When HfGe2TiO8 [C2/m] (same cell size and shape as HfZr2TiO8) is calculated with DFT (PBEsol) (remark: without LO-TO splitting), the highest Γ-point phonon frequency is 654 cm⁻¹.

We ran DFT (PBEsol) on NaCl-type LaSb (+1.5% equibiaxial strain in (001)) (remark: without LO-TO splitting) and found that its highest Γ-point phonon frequency is 136 cm⁻¹.

When YSc4InN6 [Cm] (+2.4% shear deformation between [010] and [001]) is calculated with DFT (PBEsol) (remark: without LO-TO splitting), the highest Γ-point phonon frequency is 639 cm⁻¹.

We ran PET-OMat-S (machine-learned potential) on marcasite FeTe2 [Pnnm] (-1% uniaxial strain along [010]) (remark: without LO-TO splitting) and found that its highest Γ-point phonon frequency is 264 cm⁻¹.

We ran revPBE on Li3Au [Fm-3m] (remark: without LO-TO splitting) and found that its highest Γ-point phonon frequency is 390 cm⁻¹.

When ordered TlCl0.5I0.5 [R-3m] (same cell size and shape as K2ClI) is calculated with DFT (PBEsol) (remark: without LO-TO splitting), the highest Γ-point phonon frequency is 112 cm⁻¹.

We ran PET-OMat-S (machine-learned potential) on NbTi3Ge4Si4 [C2] (remark: without LO-TO splitting) and found that its highest Γ-point phonon frequency is 384 cm⁻¹.

We ran PW91 on ScPdZnAl [F-43m] (remark: without LO-TO splitting) and found that its highest Γ-point phonon frequency is 260 cm⁻¹.

We ran DFT (PBE) on matlockite-type CaFCl (remark: without LO-TO splitting) and found that its highest Γ-point phonon frequency is 327 cm⁻¹.

When Al3SbAs2 [Imm2] is calculated with DFT (PBEsol) (remark: without LO-TO splitting), the highest Γ-point phonon frequency is 350 cm⁻¹.

We ran DFT (PBE) on hcp Cu (remark: without LO-TO splitting) and found that its highest Γ-point phonon frequency is 240 cm⁻¹.

We ran Tersoff (force field) on ordered Si0.5Ge0.5 [R-3m] (remark: without LO-TO splitting) and found that its highest Γ-point phonon frequency is 502 cm⁻¹. When Si0.5Ge0.5 (diamond-type random alloy, Fd-3m) is measured, the highest zone-centre phonon is 490 cm⁻¹ (film, 300 K, Raman scattering).

We ran MACE-MPA-0 (machine-learned potential) on Pb2ZrHfO6 [P4mm] (remark: without LO-TO splitting) and found that its highest Γ-point phonon frequency is 726 cm⁻¹.

We ran PET-OMAD-S (machine-learned potential) on K2CuAs [Cmcm] (-1.5% equibiaxial strain in (001)) (remark: without LO-TO splitting) and found that its highest Γ-point phonon frequency is 279 cm⁻¹.

We ran DFT (PBE) on NiCuAl2 [Cm] (remark: without LO-TO splitting) and found that its highest Γ-point phonon frequency is 356 cm⁻¹.

When CsKMgTe2 [P-4m2] is calculated with DFT (r2SCAN) (remark: without LO-TO splitting), the highest Γ-point phonon frequency is 231 cm⁻¹.

We ran CHGNet 0.3.0 (machine-learned potential) on LaCuHf2O6 [P4/mmm] (remark: without LO-TO splitting) and found that its highest Γ-point phonon frequency is 733 cm⁻¹.

When cotunnite HfO2 [Pnma] (4.5 GPa) is calculated with DFT (PBE) (remark: without LO-TO splitting), the highest Γ-point phonon frequency is 695 cm⁻¹. Experimentally, HfO2 (monoclinic, P21/c) at ambient pressure has a highest zone-centre phonon of 774 cm⁻¹ (highest Raman-active mode, Raman spectroscopy).

We ran DFT (PBEsol) on ZrGeO4 [Cmmm] (remark: without LO-TO splitting) and found that its highest Γ-point phonon frequency is 781 cm⁻¹. As measured, ZrGeO4 (I41/a) has a highest zone-centre phonon of 802 cm⁻¹ (powder, Raman spectroscopy).

When HfZr2WF12 [R-3m] is calculated with PET-OMat-S (machine-learned potential) (remark: doubtful: it relaxed to a cell whose proportions differ from the given one's by over 8%; without LO-TO splitting), the highest Γ-point phonon frequency is 481 cm⁻¹.

When HfSSe [P3m1] is calculated with PET-OMAD-S+D3(BJ) (machine-learned potential) (remark: without LO-TO splitting), the highest Γ-point phonon frequency is 309 cm⁻¹.

We ran DFT (PBEsol) on Ba2ZrSnO6 [Fm-3m] (6 GPa) (remark: without LO-TO splitting) and found that its highest Γ-point phonon frequency is 808 cm⁻¹.

When HfSi2GeO8 [Pm] is calculated with DFT (PBEsol) (remark: without LO-TO splitting), the highest Γ-point phonon frequency is 1074 cm⁻¹.

When B1 NaCl is calculated with DFT (LDA) (remark: without LO-TO splitting), the highest Γ-point phonon frequency is 189 cm⁻¹. Experiment gives NaCl (Fm-3m) a highest zone-centre phonon of 164 cm⁻¹ (film, far-infrared transmission).